DFT results

Within r²SCAN, W4MnSi2 (tungsten manganese silicide) [I4/mcm, no. 140] is found to have a largest site-resolved magnetic moment of 1.99 μ_B, a Js of 0.00 T, a Fermi-level spin polarization magnitude of 0.00 % and a min(E_non-FM) − EFM of -13 meV per magnetic atom.
Within HSE06, Ca3CrO4 [Pmmm] is found to have a calculated energy gap of 2.5 eV.
Within r²SCAN, BaNb5O8 (barium niobium oxide) [P4/m, no. 83] is found to have a ΔHf of -2.7 eV/atom.
Within r²SCAN, a (1 0 -1)-oriented surface of Ni2BeSi (nickel beryllium silicide) [P21, no. 4] (no spin) is found to have a surface energy per unit area of 2.2 J/m^2.
TiNbMn4SnSb [P4/mmm, no. 123] was studied in r²SCAN, where its calculated energy gap equals 0.0 eV.
bismuth oxide [Pnnm, no. 58] (no spin) was studied in r²SCAN, where its calculated direct gap Eg^dir equals 3.14 eV. When Bi2O3 (β, tetragonal, P-421c) is measured, the band gap is 2.58 eV.
YRuO6Cl [Pc, no. 7] was studied in r²SCAN+rVV10, where its V/N equals 15 Å³/atom.
Within r²SCAN+rVV10, InGaGeTe [Pmma, no. 51] is found to have a V/N of 29 Å³/atom.
M-type hexaferrite BaFe12O19 was studied in r²SCAN+U, where its elastic shear modulus equals 81 GPa and its E equals 212 GPa. Experimentally, it has a Young's modulus of 152 GPa (298 K, isotropic material).
MnSnS2 [Pmn21] was studied in r²SCAN+rVV10, where its ΔHf equals -0.8 eV/atom.
Within r²SCAN+U, MgZn2FeSn2O8 [P2221, no. 17] is found to have a magnetic moment per atom of 0.0 μB per atom.
Within HSE06, La2AcMnPO3Se [P4/nmm, no. 129] is found to have a ΔHf of -2.7 eV/atom.
Within r²SCAN, HfAl4GeSb [Pmm2] is found to have a magnetic moment per atom of 0.0 μB per atom.
ε-Ag3Sn [Pmmn] was studied in r²SCAN+rVV10, where its V/N equals 18 Å³/atom. Experimentally, it has a volume of 18.49 Å³/atom (diffraction).
ZnSi2O5 [P21/c, no. 14] was studied in r²SCAN+rVV10, where its calculated density equals 3.43 g/cm³, its ΔE vs. competing phases equals 24 meV/atom and its cohesive energy per atom equals 5.89 eV/atom.
Within r²SCAN, CuWO3 [C2/m] is found to have a V/N of 13 Å³/atom.
Within r²SCAN, CaFeIn3O4 (calcium iron indium oxide) [Cm, no. 8] is found to have a largest site-resolved magnetic moment of 3.03 μ_B and a Fermi-level spin polarization magnitude of 30 %.
A (11-20)-oriented surface of Mn5Ge3C [P63/mcm, no. 193] was studied in r²SCAN, where its surface energy per unit area equals 1.2 J/m^2.
carbon subsulfide [Cmce, no. 64] was studied in r²SCAN+rVV10, where its ΔHf equals 0.7 eV/atom.
La10Co7Ga3 intermetallic [Pmc21, no. 26] was studied in r²SCAN, where its elastic shear modulus equals 12 GPa and its E equals 33 GPa.
Within r²SCAN+DMFT at 600 K with a fixed double counting, paramagnetic, Mo3B2 (molybdenum boride) [P4/mbm, no. 127] is found to have an energy gap from paramagnetic DMFT of 0.0 eV, a m*/m_DFT from DMFT of 1.09, a DMFT Sommerfeld coefficient per mole of formula units of 5.8 mJ/(mol K²), a largest instantaneous local magnetic moment along one axis from DMFT of 1.71 μ_B and a largest long-lived local moment along one axis in paramagnetic DMFT of 0.07 μ_B.
Within HSE06+D3, cadmium telluride [P42/mnm, no. 136] is found to have a magnetic moment per atom of 0.0 μB per atom.
Within r²SCAN, the (001) surface of Ca4Y2Mn3Al9 [P-3m1] is found to have a surface energy per unit area of 1.0 J/m^2.
Within r²SCAN, SrInRhO4 (strontium indium rhodium oxide) [P-1, no. 2] is found to have a V/N of 14 Å³/atom.
Rb3S2F [R-3c, no. 167] was studied in HSE06, where its calculated energy gap equals 3.0 eV.
Within r²SCANh, LiFeS2 (lithium iron sulfide) [R3m, no. 160] is found to have a ΔHf of -0.9 eV/atom.
Within r²SCAN, a (10-11)-oriented surface of K4MgP2 (potassium magnesium phosphide) [R-3m, no. 166] is found to have a surface energy per unit area of 0.2 J/m^2.
Within r²SCAN+U, CdNiRhO4 (cadmium nickel rhodium oxide) [Imma, no. 74] is found to have a V/N of 12 Å³/atom.
Within r²SCAN, LiHf4B6 [P-6m2] is found to have a ΔHf of -0.8 eV/atom.
Ag3CuTeS [P21/m, no. 11] was studied in HSE06+D3, where its magnetic moment per atom equals 0.0 μB per atom.
Within r²SCAN, the (001) surface of GaAsSe [Pnma] is found to have a surface energy per unit area of 0.4 J/m^2.
BeB9O13(OH)3 [P1] was studied in r²SCAN, from the elastic constants, where its longitudinal elastic wave velocity of the polycrystalline aggregate equals 10.61 km s⁻¹, its transverse elastic wave velocity vt of the polycrystalline material equals 6.84 km s⁻¹ and its Debye temperature θD calculated from elastic constants equals 1161 K.